Calculated properties

Task: estimate the r2SCAN result for AcInSi [I4₁md].
Answer: magnetic moment 0.0 μB/atom

Task: estimate the PET-MAD, on structures that it relaxed and DFT didn't result for TmCuAs₂(114) [I4/mmm] (remark: on (114), nearest to As and Cu).
Answer: machine-learned force field (MLFF) energy of side-by-side H₂ dissociation products at MLFF-optimized geometries -0.50 eV

Q: What does r2SCAN+rVV10 give for BaNi₂GeSi [Amm2]?
A: The density is 5.96 g/cm3, the cohesive energy per atom is 4.74 eV/atom and the total density of states (TDOS) at E_F is 0.323 per eV per atom.

Task: estimate the r2SCAN result for GdLu₂Cd₃ [P4/mmm].
Answer: density 9.35 g/cm3, decomposition energy (negative if stable) 2 meV/atom, cohesive energy per atom 2.98 eV/atom and total density of states (TDOS) at E_F 0.71 per eV per atom

Measurements on LaOCl (P4/nmm) find a volume of 19.46 Å³/atom (diffraction).
Task: estimate the r2SCAN result for PbFCl-type lanthanum oxychloride.
Answer: average volume per atom 20 A^3/atom

Task: estimate the r2SCAN+rVV10 result for half-Heusler LiCdAs(331).
Answer: specific surface energy 0.7 J/m2

In experiments on BaO (Fm-3m), the cohesive energy is 235 kcal/mol (atomization energy per formula unit). In experiments on BaO (cubic, Fm-3m), the density is 5.992 g/cm³ (single crystal, 298 K).
Task: estimate the r2SCAN result for BaO [P63/mmc].
Answer: density 6.08 g/cm3, decomposition energy (negative if stable) 11 meV/atom and cohesive energy per atom 5.19 eV/atom

Q: What does our DFT code (PBEsol) give for Si: the Si(001) surface with 4 O added, structure 404d50?
A: The energy change from the start is 0.24 eV.

Q: What does r2SCAN give for PtGa [P2₁3]?
A: The density is 14.76 g/cm3, the decomposition energy (negative if stable) is 35 meV/atom, the cohesive energy per atom is 4.92 eV/atom and the total density of states (TDOS) at E_F is 0.22 per eV per atom.

Task: estimate the PBE result for Lu₅Pt₂Sn [I4/mcm].
Answer: density 11.79 g/cm3, decomposition energy (negative if stable) 16 meV/atom, cohesive energy per atom 5.28 eV/atom and total density of states (TDOS) at E_F 0.90 per eV per atom

Task: estimate the r2SCAN result for actinium nitride [Fm3̄m].
Answer: density 9.44 g/cm3, decomposition energy (negative if stable) 5 meV/atom, cohesive energy per atom 5.44 eV/atom and total density of states (TDOS) at E_F 0.03 per eV per atom

Task: estimate the the study of a defect (r2SCAN+rVV10, against HSE06's band edges) result for In on Sn's site in TlSnI3 [Pnma].
Answer: defect formation energy E_f (E_F at midgap, most favorable chemical potentials) 0.22 eV, hν_max of the emission band 0.75 eV and classical capture barrier height in the configuration coordinate diagram 0.24 eV

Task: estimate the r2SCAN+rVV10, with faces that a learned potential relaxed and DFT didn't result for CuSc₂PTe₂ [R3m].
Answer: formation energy of a 5 nm nanoparticle from MLIP-relaxed slabs (no DFT relaxation) -1.005 eV/atom

Task: estimate the DFT code (PBE) result for a Σ5(310) Cu bicrystal with Y at the boundary.
Answer: solute segregation energy -2.04 eV per solute, embrittling potency of the solute -0.662 eV per solute, energy of segregation of the least tightly bound solute -2.04 eV and dilation perpendicular to the boundary plane 1.37 Å

Task: estimate the r2SCAN, against HSE06's band edges result for H at an interstitial site (Hᵢ) in lanarkite (monobasic lead sulfate).
Answer: donor level of interstitial hydrogen below the conduction-band minimum 1.22 eV, acceptor energy level E_A measured from the top of the valence band 3.08 eV and deepest defect level measured from the nearest band edge 1.22 eV

Task: estimate the r2SCAN+rVV10 result for Ti2N2Se [P-3m1] (no spin).
Answer: average volume per atom 13 A^3/atom

Task: estimate the r2SCAN+rVV10 result for LiBiS₂ [I4₁/amd].
Answer: density 5.46 g/cm3, decomposition energy (negative if stable) 13 meV/atom and cohesive energy per atom 3.42 eV/atom

Task: estimate the DFT code (PBEsol) result for In2O3: In2O3 with 4 F added and 1 O removed, in charge state −1, structure 9b08a3.
Answer: energy change from the start 0.23 eV

Task: estimate the r2SCAN result for BaAuSn [Pnma].
Answer: average volume per atom 29 A^3/atom

Task: estimate the HSE06 result for Ca2(O2)Cl2 [C2/m].
Answer: calculated minimum direct band gap 5.76 eV

Q: What does r2SCAN give for TiP-type HfAs?
A: The formation enthalpy is -1.2 eV/atom.

Task: estimate the r2SCAN result for NaVN₂ [R3̄m].
Answer: formation enthalpy -0.7 eV/atom

Task: estimate the r2SCAN+rVV10 result for H-phase Ti₂AlN(101̄2).
Answer: electron work function 3.7 eV

Task: estimate the VASP (PBEsol) result for GaSe containing 10^18.25 P atoms/cm³, grown at 650 °C and anion richness 1 (0 = anion-poor, 1 = anion-rich).
Answer: log₁₀(p/cm⁻³) 17.82, log10 of the compensating charge concentration in cm⁻³ 15.42 and solute supersaturation Δμ 0.156 eV